r²SCAN gives Rh2As (space group Fm-3m) a bulk modulus B of 211 GPa.

r²SCAN+D3 predicts that Mg<sub>2</sub>O(OH)<sub>2</sub> (space group P-3m1, #164) has an atomic volume of 8.3 Å³ per atom.

r²SCAN gives CsUO<sub>3</sub>Cl (space group C2/m, #12) a D<sub>calc</sub> of 5.27 g/cm3, a formation energy with respect to competing phases of 11 meV/atom and a cohesion energy of 5.58 eV per atom.

r²SCAN+U predicts that iron carbonate (FeCO<sub>3</sub>) (space group C2/c, #15) has a maximum altermagnetic splitting ΔE<sub>max</sub> of 0.11 eV, an average altermagnetic spin splitting of 0.025 eV and an energy gain of the most stable altermagnetic configuration over the lowest non-altermagnetic one of 1.9 meV per magnetic atom.

DD-r²SCANH with spin-orbit coupling predicts that InGaTe<sub>2</sub> (space group P-3m1, #164) has a DD-r²SCANH E<sub>g</sub>(min. direct) − E<sub>g</sub>(fundamental) of 0.05 eV.

GGA-PBE gives Hf3GeO7 (space group R3m) an atomic volume of 11.8 Å³ per atom.

BEEF-vdW against the same mixture gives TiCoH4 (space group P4/nmm) (compare: mixture) a BEEF-vdW decomposition energy ΔE<sub>d</sub> (compound minus competing-phase mixture) of 133 meV/atom.

r²SCAN+rVV10 predicts that KLa<sub>2</sub>I<sub>5</sub> (space group I4/mcm, #140) has an atomic volume of 37.2 Å³ per atom.

r²SCAN predicts that Sc4ZrTl3 (space group I4/mcm) has a net spin moment of 0.00 Bohr magnetons per atom.

r²SCAN predicts that Hf3WPt4In2 (space group Cmmm) has an E<sub>form</sub> of -0.76 eV per atom.

r²SCAN+rVV10 gives thallium(I) selenide (Tl<sub>2</sub>Se) (space group P31m, #157) a net spin moment of 0.00 Bohr magnetons per atom.

GGA-PBE predicts that thorium oxyselenide (ThOSe) (space group P4/nmm, #129) has an E<sub>form</sub> of -2.91 eV per atom.

rev-vdW-DF2 predicts that RhTa2S6 (space group C2/m) has a net spin moment of 0.00 Bohr magnetons per atom.

r²SCAN predicts that NaBe4SbO7 (space group F-43m) has a net spin moment of 0.00 Bohr magnetons per atom.

r²SCAN+rVV10 predicts that InSeI (space group R3m) has a calculated ΔE (lowest direct gap − fundamental gap, free-standing 1L) of 0.00 eV, a depth of the highest occupied state below the vacuum level in an isolated layer of 5.49 eV, a work function difference ΔΦ between the two faces of a free-standing layer of 0.54 eV, a calculated E<sub>g</sub>(monolayer) − E<sub>g</sub>(bulk) of 0.29 eV and an isolated-layer net areal moment density m/A of 0 μB per nm².

r²SCAN predicts that nickel monofluoride (NiF) (space group I-4m2, #119) has a D<sub>calc</sub> of 5.91 g/cm3, a formation energy with respect to competing phases of 789 meV/atom, a cohesion energy of 3.67 eV per atom and a Fermi-level density of states of 0.33 per eV per atom.

r²SCAN predicts that NbMnCo2 (space group Fm-3m) has an elastic shear modulus of 94 GPa and a tensile modulus of 242 GPa.

r²SCAN predicts that TlOF (space group Pnma) has an atomic volume of 13.4 Å³ per atom.

r²SCAN+U+rVV10 predicts that Na<sub>11</sub>Mn<sub>2</sub>I<sub>4</sub>Cl<sub>11</sub> (space group I-4m2, #119) has a net spin moment of 0.00 Bohr magnetons per atom.

r²SCAN+rVV10 gives Na<sub>2</sub>(N<sub>3</sub>)Br (space group P2<sub>1</sub>/c, #14) an E<sub>form</sub> of -0.68 eV per atom.

r²SCAN+rVV10 predicts that Rb<sub>2</sub>SbCl<sub>6</sub> (space group Fm-3m, #225) has an atomic volume of 28.2 Å³ per atom. As measured, it has a volume of 28.96 Å³/atom (293 K, diffraction).

r²SCAN gives SrIrZn<sub>4</sub> (space group Cmcm, #63) (treated as non-magnetic) an atomic volume of 18.7 Å³ per atom.

r²SCAN+rVV10 gives NiRe2O8 (space group P-3m1) (remark: the magnetic order is undecided) a net magnetization of 0.14 T and an energy of the lowest non-ferromagnetic order relative to the ferromagnetic state of 0.0 meV per magnetic atom.

r²SCAN predicts that Li<sub>3</sub>Tl<sub>2</sub>CuFe<sub>2</sub>Se<sub>6</sub> (space group P2, #3) has an atomic volume of 23.4 Å³ per atom.

r²SCANh gives Li4AuCl5 (space group P-31m) a net spin moment of 0.00 Bohr magnetons per atom.

r²SCAN+U gives Rb4Co3O8 (space group P-4) an E<sub>form</sub> of -1.18 eV per atom.

r²SCAN+U+rVV10 gives Cs<sub>2</sub>VCl<sub>5</sub> (space group P4/mmm, #123) a calculated VBM–CBM gap of 1.71 eV.

GGA-PBE gives BaGaGeBi (space group I4/mmm, #139) a net spin moment of 0.00 Bohr magnetons per atom.

r²SCAN gives LiFe<sub>3</sub>O<sub>6</sub> (space group R3, #146) a maximum atomic magnetic moment μ<sub>max</sub> of 3.63 μ_B, a net magnetization of 0.00 T and an energy of the lowest non-ferromagnetic order relative to the ferromagnetic state of -191 meV per magnetic atom.

GGA-PBE gives rock salt dysprosium monoselenide (remark: 4f moments left out) a net spin moment of 0.00 Bohr magnetons per atom.

r²SCAN predicts that Na<sub>2</sub>ZnO<sub>2</sub> (space group Pbcn, #60) has an atomic volume of 12.9 Å³ per atom.

r²SCAN predicts that Na4CoO4F (space group C2/m) has a maximum atomic magnetic moment μ<sub>max</sub> of 2.86 μ_B, a net magnetization of 0.00 T and an energy of the lowest non-ferromagnetic order relative to the ferromagnetic state of -45 meV per magnetic atom.